First-principles data

- Ag4 Mg3 Sc1 in P4/mmm, tetragonal, P4/mmm ordered phase, 33% dissimilar pairs: PET-MAD-S 1.6 (machine-learned potential) volume per atom 18.6 Å³/atom
- ordered Mg$_{0.5}$Zn$_{0.5}$O in C2/m, monoclinic, under an applied pressure of 2.5 GPa: rigid-ion Morse (force field) volume per atom 9.2 Å³/atom
- F4 K1 Na1 Ni1 in I4mm, tetragonal, under uniaxial strain of +2% in the [110] direction: PET-OMat-S+D3(BJ) (machine-learned potential) volume per atom 14.2 Å³/atom
- C1 N1 Nb1 Ta1 in P3m1, trigonal: PBEsol volume per atom 13.3 Å³/atom
- Li2 Nb1 O6 Ta1 in C2, monoclinic: MACE-MPA-0 (machine-learned potential) volume per atom 12.6 Å³/atom
- MoNbN2 in R-3m: PW91 volume per atom 10.6 Å³/atom
- Co3 P1 Sc9 W1 in P6$_{3}$/mmc, hexagonal: PBE volume per atom 18.6 Å³/atom
- ordered W$_{0.375}$Mo$_{0.625}$ in Cmm2, orthorhombic: PBEsol volume per atom 15.5 Å³/atom
- Nb1 O7 Y3 in Cmmm, orthorhombic, under an applied pressure of 5 GPa: r²SCAN volume per atom 13.0 Å³/atom
- CoNi4Si10 in C2/m: PBEsol volume per atom 12.8 Å³/atom
- rock-salt SrTe in Fm-3m, -2.4% uniaxial strain along [001]: SevenNet-0 (machine-learned potential) volume per atom 37.5 Å³/atom
- Al1 In1 N4 Sc2 in R3m, rhombohedral, +1.5% (0001) biaxial strain: PBEsol volume per atom 11.1 Å³/atom
- beta-tin silicon, under uniaxial strain of +4.5% in the [110] direction: PBE volume per atom 15.5 Å³/atom [measured: unstrained Si (Fd-3m): volume = 20.02 Å³/atom (300 K, diffraction)]
- Al3 B3 N5 P1 in P3m1, trigonal: PET-OMat-S (machine-learned potential) volume per atom 9.3 Å³/atom
- Mo2 S1 Se2 Te5 W2 in Cm, monoclinic, +2.4% (100) biaxial strain: rVV10 volume per atom 25.1 Å³/atom
- Ge3 Sc2 Te6 in R3m, rhombohedral, +1% (0001) biaxial strain: rev-vdW-DF2 volume per atom 28.7 Å³/atom